First-principles data

| compound | space group | system | method | remark | result | lab value |
|---|---|---|---|---|---|---|
| ZnSiCl<sub>6</sub> | R-3 | - | SCAN | - | calculated bandgap 2.67 eV | - |
| TaNbP<sub>2</sub> | Cm | - | DFT-PBE | - | bulk modulus B 196 GPa | - |
| Ti<sub>2</sub>HfCN<sub>2</sub> | P3m1 | W on the Hf site, substituted fraction x = 1/4 | revTPSS | - | density of states within about 0.4 eV of the Fermi energy 0.365 states/eV per atom | - |
| wurtzite CdS | P63mc | (11-20) surface, 8.2 Å film | HSE06@PBE | - | E<sub>vac</sub> − E<sub>CBM</sub> 3.98 eV | CdS (P63mc): electron affinity = 4.8 eV (single crystal, photoemission) |
| zinc-blende aluminum phosphide(110) slab | - | 7.7 Å thick | DFT-HSE06 | - | calculated bandgap 2.14 eV | bulk AlP (F-43m): band gap = 2.45 eV (300 K) |
| YScInN3 | Imm2 | (010) surface, 9.5 Å film | DFT-PBE | - | calculated minimum vertical band gap 1.427 eV | - |
| CsKH<sub>2</sub>F<sub>4</sub> | I422 | Ca on the K site, substituted fraction x = 1/4 | SevenNet-0 (machine-learned potential) | - | energy of substitution -1.62 eV | - |
| Be<sub>2</sub>ZnCd<sub>3</sub>Te<sub>6</sub> | P1 | - | DFT-PBEsol | - | bulk modulus B 48 GPa | - |
| Ba<sub>4</sub>TeS<sub>3</sub> | Pm-3m | - | DFT-PBEsol | - | static dielectric constant 18.9 | - |
| FeMoSi<sub>2</sub>(100) slab | P2<sub>1</sub> | 9.3 Å thick | r²SCAN+rVV10 | doubtful | electron work function 3.94 eV | - |
| Y<sub>4</sub>ScInN<sub>6</sub> | Cm | - | DFT-PBE | - | cell volume per atom 14.0 A^3/atom | - |
| MgGe<sub>2</sub>Br<sub>6</sub> | P-3m1 | In on the Ge site, substituted fraction x = 1/8 | rVV10 | - | energy of substitution 0.08 eV | - |